First-principles data

Within LDA, the (11-20) face of AuLaO in R-3m (10.1 Å film) (remark: doubtful: it includes the strain energy of another functional's geometry) is found to have a surface energy of 0.88 J/m².
Within HSE06, YPtZnAl2 in I4mm is found to have a density of states within about 0.2 eV of the Fermi level of 0.410 states/eV per atom.
Neutral antisite S on the Se sublattice (site 7 of 7) in ordered ZnS0.125Se0.875 in R3m (48-atom cell) was studied in HSE06, where its theoretical widest gap near the Fermi level equals 2.340 eV and its theoretical gap between filled and empty levels equals 2.340 eV.
Within TASK, the (100) face of GaAu4Hf in Cmmm (9.8 Å film) is found to have a work function of 4.52 eV.
The (11-20) face of CuSr in R-3m (4.3 Å film) was studied in PET-MAD-S 1.6 (machine-learned potential), where its surface energy equals 0.70 J/m².
Within PBEsol, Ta2TiZrN4 in Pmm2 (under -1% of biaxial strain in the (001) plane (on the ordered crystal's own axes)) is found to have a density of states within about 0.4 eV of the Fermi level of 0.359 states/eV per atom.
Within MACE-MPA-0 (machine-learned potential), the (010) face of Al6Cu5Ni in Cmmm (12.3 Å film) is found to have a surface energy of 0.93 J/m².
When KInTe2 (I4/mcm) is measured, the volume is 33.53 Å³/atom (diffraction). KInTe2 in I4/mcm was studied in PET-OMat-S (machine-learned potential), where its volume equals 36.5 Å³ per atom.
Experimentally, AuAl2 (Fm-3m) has a formation enthalpy of -30.2 kcal/mol (298 K). fluorite-type gold dialuminide was studied in r2SCAN+SOC, where its formation energy equals -0.54 eV per atom.
Within r2SCAN, the (010) face of Tl2Li3Br5 in C2/m (8.3 Å film) is found to have a surface energy of 0.20 J/m².
Within SevenNet-0 (machine-learned potential), substitutional Gd on the La site in PdLa2O2 in I4/mmm (1 in 10) is found to have a substitution energy of -0.40 eV.
Within r2SCAN+SOC, the (11-20) face of Zr2N2Te in P6_3/mmc (3.7 Å film) (remark: doubtful: it includes the strain energy of another functional's geometry) is found to have a surface energy of 1.02 J/m².